## cubic Mo4GaS8
r2SCAN results
V/N: 18.0 A^3/atom
experimental value: volume = 17.77 Å³/atom (diffraction)

## Magnéli phase Ti4O7
PBE0 results
V/N: 10.7 A^3/atom
experimental value: volume = 10.56 Å³/atom (diffraction)

## rhombohedral InSe
MS2 results
V/N: 30.7 A^3/atom

## cubic perovskite SnCsCl3
HSE06 results
V/N: 35.2 A^3/atom
experimental value: volume = 33.35 Å³/atom (diffraction)